Calculated properties

Q: What does PET-OMat-S (machine-learned potential) give for In4AlP5 (I-4m2)?
A: The formation enthalpy is -0.30 eV/atom.

Q: What does PET-MAD-S 1.6 (machine-learned potential) give for Ta2TiAlN2 (P4/nmm, No. 129)?
A: The formation enthalpy is -0.77 eV/atom.

Task: estimate the r2SCAN result for La3AgAl3Ge2 (P-62m, No. 189).
Answer: formation enthalpy -0.64 eV/atom

Q: What does BLYP+D3(BJ) give for Cd4PbSTe4 (R3m, No. 160) (remark: doubtful: it includes the strain energy of another functional's geometry)?
A: The formation enthalpy is -0.33 eV/atom.

Task: estimate the MS2 result for La3AlC (Pm-3m, No. 221).
Answer: formation enthalpy -0.21 eV/atom

Task: estimate the optB86b-vdW result for BaNi2Al2 (C2/m, No. 12).
Answer: formation enthalpy -0.32 eV/atom

Task: estimate the r2SCAN result for HgCd3STe3 (Amm2, No. 38).
Answer: formation enthalpy -0.48 eV/atom

Task: estimate the LDA result for RbCu4P3 (R-3m, No. 166).
Answer: formation enthalpy -0.05 eV/atom

Task: estimate the SevenNet-0 (machine-learned potential) result for TaGa2Al3 (P-4m2).
Answer: formation enthalpy -0.18 eV/atom

Q: What does BEEF-vdW give for KNaTe (P-62m, No. 189)?
A: The formation enthalpy is -1.02 eV/atom.

Q: What does LDA give for Ca2MgSe3 (Cc, No. 9) (remark: doubtful: it includes the strain energy of another functional's geometry)?
A: The formation enthalpy is -1.55 eV/atom.

Task: estimate the PBEsol result for VWSe2Te2 (P-6m2) (remark: doubtful: it includes the strain energy of another functional's geometry).
Answer: formation enthalpy -0.42 eV/atom

Task: estimate the PET-MAD-S 1.6 (machine-learned potential) result for BaHN (Pnma, No. 62).
Answer: formation enthalpy -0.75 eV/atom
When BaHN (Fm-3m) is measured, the formation enthalpy is -53.8 kcal/mol (298 K).

Q: What does MACE-MPA-0 (machine-learned potential) give for PbNbO3 (Pm-3m, No. 221)?
A: The formation enthalpy is -2.07 eV/atom.

Q: What does r²SCAN+D3(BJ) give for TiGe2O6 (P-31m, No. 162)?
A: The formation enthalpy is -2.30 eV/atom.

Task: estimate the PET-OMat-S (machine-learned potential) result for CdHg3S3Te (Pmn21, No. 31).
Answer: formation enthalpy -0.24 eV/atom

Task: estimate the r2SCAN result for Hf2Co4AgAu (I4/mmm, No. 139).
Answer: formation enthalpy -0.08 eV/atom

Task: estimate the WC result for LaCuRhGe2 (I-4m2, No. 119).
Answer: formation enthalpy -0.69 eV/atom

Task: estimate the rVV10 result for Ti2S3Te (P3m1, No. 156).
Answer: formation enthalpy -1.25 eV/atom

Q: What does RPA@r²SCAN give for Ti2N (P-3m1, No. 164)?
A: The formation enthalpy is -1.29 eV/atom.
Measurements on Ti2N (P42/mnm) find a formation enthalpy of -397.4 kJ/mol (handbook value quoted as experimental).

Task: estimate the HSE06 result for SrRu2O6 (P-31m).
Answer: formation enthalpy -1.33 eV/atom

Q: What does r2SCAN give for Ti2Cr2CN (Imma, No. 74)?
A: The formation enthalpy is -0.90 eV/atom.

Task: estimate the HSE06 result for In3AlSbAs3 (R3m, No. 160).
Answer: formation enthalpy -0.36 eV/atom

Task: estimate the r2SCAN result for ScNi6P4 (P-6m2, No. 187).
Answer: formation enthalpy -0.72 eV/atom